Simulation summary

Compound & Symmetry & Case & observed & Method & Remark & Mean atomic volume [Å³ per atom] \\
\hline
TiGe$_{2}$O$_{6}$ & P-31m & - & - & r2SCAN+rVV10 & - & 9.5 \\
PbGe$_{2}$Si$_{5}$ & Pmm2 & - & - & MACE-MPA-0 (machine-learned potential) & - & 23.3 \\
YAlIn2N4 & P-42m & - & - & r2SCAN & - & 14.7 \\
B$_{2}$NP & P-4m2 & at 2 GPa & - & GFN1-xTB (tight binding) & - & 8.7 \\
ordered Hf$_{0.5}$Zr$_{0.5}$SnAs & P4mm & - & - & HSE12s & - & 21.4 \\
ordered Sn$_{0.5}$Si$_{0.125}$Ge$_{0.375}$ & R3m & - & - & r2SCAN & - & 28.5 \\
V2Al3 & C2/m & -2% uniaxial strain along [001] & - & HSE06 & - & 14.1 \\
ordered K$_{2}$Se$_{0.5}$Te$_{0.5}$ & P4/mmm & - & - & LDA & - & 38.0 \\
SrCa2As2 & P-3m1 & +2.4% biaxial strain in the (0001) plane & - & r2SCAN & - & 31.2 \\
NiGe (nickel monogermanide) & P2$_{1}$3 & - & NiGe (Pnma): volume = 13.40 Å³/atom (diffraction) & SevenNet-0 (machine-learned potential) & - & 13.0 \\
CdAg$_{2}$GeTe$_{2}$Se$_{2}$ & C2 & (100) in-plane biaxial strain of +0.75% & - & PBEsol & - & 28.4 \\
FeZrBa$_{2}$O$_{6}$ & Fm-3m & - & - & MS-B86bl & doubtful & 13.2 \\
Ga$_{2}$CdPt$_{2}$ & P-3m1 & - & - & HSE06 & - & 17.7 \\
V$_{2}$WS$_{5}$Te & Cm & - & - & HSE06+D3(BJ) & - & 17.7 \\
InTl$_{7}$S$_{4}$ & P3m1 & - & - & SCAN+rVV10 & - & 29.3 \\
Al$_{2}$Zn$_{2}$Sr & Fmmm & - & - & AM05 & - & 20.0 \\
Ni$_{2}$TiSi$_{2}$ & P4/mbm & - & - & SOGGA11 & - & 13.2 \\
MgCdAt4 & I41/a & - & - & r2SCAN+D3(BJ) & - & 43.8 \\
InTlCs$_{2}$F$_{6}$ & Fm-3m & - & - & LDA & - & 19.5 \\
CdHg2ZnTe2S2 & Amm2 & - & - & LDA & - & 27.3 \\
NbWSSe3 & P3m1 & - & - & r2SCAN+D3(BJ) & - & 20.6 \\
ordered GaMo$_{0.5}$W$_{0.5}$O$_{4}$F & P-4m2 & - & - & PET-OMat-S+D3(BJ) (machine-learned potential) & - & 13.4 \\
A15 V3Ga & Pm-3n & - & - & PBEsol & - & 13.2 \\
In$_{6}$PAs$_{5}$ & C222 & - & - & PBE0 & - & 27.9 \\